First-principles data

Nb$_{2}$Co$_{3}$Ga (10$\bar{1}$2) (space group P6$_{3}$/mmc) was studied in r²SCAN, where its work function φ equals 3.95 eV.
PbGe$_{3}$S$_{4}$ (space group Pm) was studied in r²SCAN+rVV10, where its magnetic moment per atom equals 0.00 μB per atom.
NiAs-type TiSb was studied in PBEsol, where its V/N equals 21.3 Å3/atom. When it is measured, the volume is 22.91 Å³/atom (diffraction).
ScIr$_{2}$Al (space group Fm$\bar{3}$m) was studied in r²SCAN, where its ρ$_{calc}$ equals 12.72 g/cm3, its atomisation energy per atom equals 6.56 eV/atom and its DOS at the Fermi level equals 0.055 per eV per atom.